First-principles data

When C<sub>5</sub>H<sub>6</sub>N<sub>2</sub>O<sub>4</sub> [P-1] (under an applied pressure of 6 GPa) is calculated with HSE06+D3(BJ), the theoretical smallest direct gap is 4.444 eV.
When Pt<sub>5</sub>IrWTa [Amm2] is calculated with HSE06 (remark: without LO-TO splitting), the highest phonon wavenumber at q = 0 (without LO–TO splitting) is 196 cm^-1.
We ran SevenNet-l3i5 (machine-learned potential) on InHSe [P-1] (remark: doubtful: it includes the strain energy of another functional's geometry) and found that its E<sub>f</sub> is -0.3 eV per atom.
We ran r²SCAN on BaCaTi2O6 [P4/mmm] and found that its theoretical smallest direct gap is 2.319 eV.
When Ir1 O6 Sr2 Zr1 [#12] is calculated with AM05, the density of states N(E) averaged over approximately E<sub>F</sub> ± 0.2 eV is 0.532 states/eV per atom, the spin polarization near E<sub>F</sub> is -15.30 % and the highest spin magnetic moment among all atomic sites is 0.271 μB.
When MnLa<sub>2</sub>BaS<sub>5</sub> [I4/mcm] (AFM, alternating (101) planes) is calculated with r²SCAN, the average volume per atom is 25 A^3/atom. As measured, MnLa2BaS5 (I4/mcm) has a volume of 24.61 Å³/atom (diffraction).
We ran r²SCAN on WO3 [Pbcn] (-2% biaxial strain in the (001) plane) and found that its strain energy per atom is 2.018 meV/atom and its average in-plane stress (tensile positive) is -1.231 GPa.
We ran PBEsol on ZnLi<sub>3</sub>Sc<sub>4</sub> [P4/mmm] (constrained to the Sc<sub>4</sub>Pd<sub>3</sub>Zn lattice) and found that its bulk modulus B<sub>0</sub> is 69 GPa.